Computed values

GGA-PBEsol gives Au5 Hf1 [Cmmm, No. 65] a bulk modulus of 168 GPa. EAM (force field) predicts that Ag2 Al15 Ni1 Ti3 [Cm, No. 8] (remark: doubtful: it relaxed to a cell whose proportions differ from the given one's by over 8%) has a bulk modulus of 78 GPa. PET-OMAD-S (machine-learned potential) gives V11Pt [Immm] a bulk modulus of 185 GPa. PET-OMAD-S (machine-learned potential) gives Ag6 Mg5 Y1 [P2/m, No. 10] a bulk modulus of 66 GPa. GGA-PBEsol predicts that Al3 Bi1 O6 [C2, No. 5] has a bulk modulus of 71 GPa. GGA-PBEsol predicts that Co5 Ni2 Rh1 [Pmmn, No. 59] has a bulk modulus of 242 GPa. MACE-MPA-0 (machine-learned potential) predicts that Ag1 Au1 Hg1 O4 [P-1, No. 2] has a bulk modulus of 82 GPa. GGA-PBEsol gives Ba2HgSb2 [Cmc21] a bulk modulus of 33 GPa. GGA-PBEsol predicts that ZnO2 (zinc peroxide) [Pa-3, No. 205] has a bulk modulus of 159 GPa. Experiment gives ZnO2 (Pa-3) a bulk modulus of 174 GPa (nanostructure, compression to 36 GPa at room temperature). GGA-PBEsol gives Ag2 As4 Li1 Na1 Ra2 [C222, No. 21] a bulk modulus of 50 GPa. rVV10 predicts that Ga4 S3 Se1 [Cm, No. 8] has a bulk modulus of 34 GPa. MACE-MPA-0 (machine-learned potential) predicts that Ca1 Sc1 Se2 [P4/mmm, No. 123] has a bulk modulus of 59 GPa. r²SCAN predicts that In1 O2 Ti1 [C2/m, No. 12] has a bulk modulus of 139 GPa. PET-OMat-S (machine-learned potential) gives Al1 Te2 Y6 [P-62m, No. 189] a bulk modulus of 55 GPa. PET-OMAD-S+D3(BJ) (machine-learned potential) predicts that wurtzite HgSe [P63mc] has a bulk modulus of 55 GPa. Experiment gives HgSe (zincblende, F-43m) a bulk modulus of 51.7 GPa. SevenNet-l3i5 (machine-learned potential) predicts that In5N2P3 [Cm] has a bulk modulus of 72 GPa. MACE-MPA-0 (machine-learned potential) predicts that Fe3 S4 V2 [Cm, No. 8] has a bulk modulus of 53 GPa. PET-OMat-S (machine-learned potential) gives Fe2 Ni1 [Pnma, No. 62] a bulk modulus of 146 GPa. Experimentally, Fe2 Ni1 (alloy, Fm-3m) has a bulk modulus of 101.6 GPa (298 K, adiabatic). vdW-DF predicts that Ba1 Cs1 H6 Ir1 [F-43m, No. 216] has a bulk modulus of 28 GPa. GGA-PBEsol gives HfTiZr6Pd4 [I4mm] a bulk modulus of 139 GPa. MACE-MPA-0 (machine-learned potential) predicts that NiAg2Cu4 [R3m] has a bulk modulus of 118 GPa. PET-OMat-S (machine-learned potential) gives Pd3 Se1 [Cmcm, No. 63] a bulk modulus of 108 GPa. GGA-PBEsol gives Fe4 Ge3 Si1 [Im-3m, No. 229] a bulk modulus of 222 GPa. PET-MAD-S 1.6 (machine-learned potential) predicts that Po1 Se3 [Im-3m, No. 229] has a bulk modulus of 66 GPa.